## cubic BaSnO3 (space group Pm-3m), on the r2SCAN structure
B3LYP results
calculated least direct gap: 3.17 eV
lab value: smallest direct gap 3.57 eV (cubic perovskite, single crystal, 300 K, STEM-EELS)

## BaCoF4 (space group Cmc21, No. 36)
r²SCAN results
spin moment of Co: 2.57 μB
lab value: ordered moment 3.4 μB (for Co, 4.7 K)

## EuIrGe3 (space group I4mm)
vdW-DF-cx results
remark: in its own antiferromagnetic order
net moment: 0.00 μB/atom
lab value: saturation moment per atom 1.4 μB (single crystal, in a saturating field, high-field magnetization)

## Ag5CsTe3 (space group P42/mnm, No. 136)
revPBE results
energy of formation: -0.31 eV/atom

## Zn2MoO4(TeO3) (space group P21)
HSE06 results
volume: 14.6 Å³/atom
lab value: volume 14.14 Å³/atom (293 K, diffraction)

## disilicon dinitride oxide (space group Cmc21, No. 36)
revPBE results
isotropic shear modulus: 93.7 GPa
isotropic Young's modulus: 228 GPa
isotropic Poisson's ratio: 0.214
elastic constant C11: 306 GPa
elastic constant C12: 82.0 GPa
elastic constant C13: 52.8 GPa
lab value: shear modulus 92 GPa (ceramic, hot-pressed), Young's modulus 222 GPa (ceramic, hot pressed with 5 wt% MgO, 99% dense), Poisson's ratio 0.2 (ceramic, hot pressed with 5 wt% MgO, 99% dense)

## rock-salt BaSe (space group Fm-3m)
optB88-vdW results
lattice constant a: 6.620 Å
lab value: a = 6.6 Å (cubic, 298 K)

## rhombohedral Bi2Se3 (space group R-3m)
r²SCAN+rVV10 results
lattice constant a: 4.144 Å
lattice constant c: 29.347 Å
lab value: a = 4.133, c = 28.62 Å (paraguanajuatite, synthetic)